Bi1 Ni2 Sc4 Zr1 [Fmmm, No. 69], silver substitutional on bismuth (Ag(Bi)), 1 out of 4 by r2SCAN meta-GGA -> density of states within about 0.4 eV of the Fermi level 0.960 states/eV per atom
C4 N1 Nb5 [R3̄m, No. 166], selenium substitutional on nitrogen (Se(N)), 1 out of 4 by r2SCAN meta-GGA -> density of states within about 0.4 eV of the Fermi level 0.357 states/eV per atom
Pt2 Ru3 [I4/mmm, No. 139], neutral vacancy on the platinum sublattice (V(Pt)), 25 atoms/cell by GAM -> density of states within about 0.4 eV of the Fermi level 1.277 states/eV per atom
Co6 Ge1 V1 [P4/mmm, No. 123], neutral vacancy on the vanadium sublattice (v(V)), 32 atoms/cell by r2SCAN meta-GGA (remark: doubtful) -> density of states within about 0.4 eV of the Fermi level 0.813 states/eV per atom, spin polarisation near the Fermi level -52.03 %, net spin moment of the cell 34.56 μB, largest spin moment on one atom 1.746 μB
S1 Sc2 [P4/nmm, No. 129], neutral vacancy on the scandium sublattice (V(Sc)) (5-fold site), 24 atoms/cell by r2SCAN+D3(BJ) -> density of states within about 0.4 eV of the Fermi level 0.695 states/eV per atom
Hf1 P4 Zr3 [Pm3̄m, No. 221], neutral vacancy on the zirconium sublattice (V(Zr)), 32 atoms/cell by DFT (PBEsol) -> density of states within about 0.4 eV of the Fermi level 0.421 states/eV per atom
orthorhombic SrCuO₂, rubidium substitutional on strontium (Rb(Sr)), dopant: Rb, 25% by HSE06 hybrid DFT -> density of states within about 0.4 eV of the Fermi level 0.132 states/eV per atom
B1 Pt6 Sb1 Sr2 [R3̄m, No. 166] by HSE12 -> density of states within about 0.4 eV of the Fermi level 0.240 states/eV per atom
LaMn7O12 [Im-3], neutral Mn vacancy (4-fold site), 40-atom cell by BEEF-vdW -> density of states within about 0.4 eV of the Fermi level 0.210 states/eV per atom, spin polarisation near the Fermi level 80.69 %, net spin moment of the cell 49 μB, largest spin moment on one atom 3.823 μB
Ag2 Pt3 W1 [P4/mmm, No. 123] by r2SCAN meta-GGA -> density of states within about 0.4 eV of the Fermi level 0.571 states/eV per atom
La3Bi2Te [P-3m1], neutral Te interstitial, 24-atom cell by r2SCAN+SOC -> density of states within about 0.4 eV of the Fermi level 0.355 states/eV per atom
Fe3 O3 Se2 Sr2 [Pbam, No. 55] by MS1 -> density of states within about 0.4 eV of the Fermi level 0.218 states/eV per atom, spin polarisation near the Fermi level -20.09 %, largest spin moment on one atom 3.474 μB [experimental value: ordered moment = 3.38 μB (for Fe, 20 K, neutron powder diffraction)]
NbTi3O8 [Cm], N substituting for O (site 3 of 8), 1 in 24 by DFT (PBEsol) -> density of states within about 0.4 eV of the Fermi level 0.385 states/eV per atom
Nb1 S8 Ta2 W1 [Pmm2, No. 25] by DFT-LDA -> density of states within about 0.4 eV of the Fermi level 0.551 states/eV per atom
TiMoReS6, neutral S vacancy (next to 2 Mo and 1 Ti) in a sheet, 27-atom cell by DFT (PBEsol) -> density of states within about 0.4 eV of the Fermi level 0.289 states/eV per atom
In6 Rh1 [P4/mmm, No. 123], zinc substitutional on indium (Zn(In)) (site 1 of 3), dopant: Zn, 4.17% by HSE06 hybrid DFT -> density of states within about 0.4 eV of the Fermi level 0.365 states/eV per atom
Ge2 Si1 Sn1 [R3m, No. 160], bismuth substitutional on tin (Bi(Sn)) (site 2 of 2), 1 out of 8 by LAK -> density of states within about 0.4 eV of the Fermi level 0.165 states/eV per atom
Pd2Te2SeS, Cl substituting for Se in a sheet, 1 in 4 by r2SCAN+D3(BJ) -> density of states within about 0.4 eV of the Fermi level 0.417 states/eV per atom
Zr2Si [I4/mcm] by MGGAC -> density of states within about 0.4 eV of the Fermi level 0.480 states/eV per atom
Ag5 Ga6 Mg1 [C2/m, No. 12] by r2SCAN+D3(BJ)-ATM -> density of states within about 0.4 eV of the Fermi level 0.304 states/eV per atom
Al3 Rh4 Ti1 [P4/mmm, No. 123], neutral vacancy on the aluminum sublattice (V(Al)) (site 2 of 3), 32 atoms/cell by r2SCAN+rVV10 -> density of states within about 0.4 eV of the Fermi level 0.346 states/eV per atom
ZrTi3Ge3Si5 [P2], Al substituting for Ge (next to 2 Ge, 7 Si, 3 Ti and 2 Zr), 1 in 9 by HSE06 hybrid DFT -> density of states within about 0.4 eV of the Fermi level 0.307 states/eV per atom
C1 Ge5 Si6 [Pm, No. 6], tin substitutional on germanium (Sn(Ge)) (site 2 of 5), 1 out of 20 by DFT (PBEsol) -> density of states within about 0.4 eV of the Fermi level 0.107 states/eV per atom
Al3 Ca2 Pt1 [P6₃/mmc, No. 194], neutral vacancy on the calcium sublattice (V(Ca)), 36 atoms/cell by MS-PBEl -> density of states within about 0.4 eV of the Fermi level 0.377 states/eV per atom